1. SrRu2O6 (P-31m): M08-HX (remark: doubtful: the cells may be in different spin or electronic states, so their differences needn't come from the stated change) theoretical width of the largest electronic gap close to E_F 2.477 eV [experiment: band gap 0.4 eV (single crystal, 10 K, Ru L3 RIXS)]
2. Mg₇BeC₁₆ (No. 71), dopant pair: middle: DFT (r2SCAN) theoretical width of the largest electronic gap close to E_F 2.882 eV, theoretical HOMO-LUMO energy gap ΔE_HL 2.882 eV
3. InClBr₂ (No. 5), freestanding sheet, 1L: rVV10 valence band maximum below the vacuum level 7.49 eV
4. CeO₂ (ceria), (111)-cut slab, thickness ≈ 9 Å, S substituted for the outermost O: HISS theoretical band-gap energy 2.51 eV
5. BiSbSeTe2 (R-3m), sheet, 1 layer: r²SCAN+D3(BJ) ΔE_f -0.20 eV atom⁻¹
6. GaAl4N5 (Immm): GAM (remark: doubtful) hole effective mass (harmonic mean over directions) 0.697 m_e
7. LuBiO4 (C2/c), (010) surface, 5.5 Å film: r²SCAN+D4 valence band maximum below the vacuum level 7.20 eV
8. orthorhombic silver gallium selenide: r²SCAN+SOC (remark: doubtful: it includes the strain energy of another functional's geometry) ΔE_f -0.54 eV atom⁻¹ [experiment: AgGaSe2 (I-42d): formation enthalpy -239.4 kJ/mol (298 K, EMF)]
9. Sc₄C₃ (No. 220): AM05 (remark: doubtful: the gap is so narrow that the bands may be inverted) hole effective mass (harmonic mean over directions) 0.116 m_e
10. Zn₂SnSiP₄ (No. 82), point defect Ge_Si, 1 in every 5 substituted: PET-OMat-S (machine-learned potential) energy of substitution 0.41 eV
11. Mn₂FeCo (112̄0) surface (No. 160), 4.9 Å thick film: DFT (r2SCAN) magnetic moment 3.18 Bohr magnetons per atom
12. Sr₂ZnSbP (No. 46): hybrid DFT (HSE06) mixing enthalpy with respect to Ibam Sr₂ZnSb₂ and Ibam Sr₂ZnP₂ 38.20 meV atom⁻¹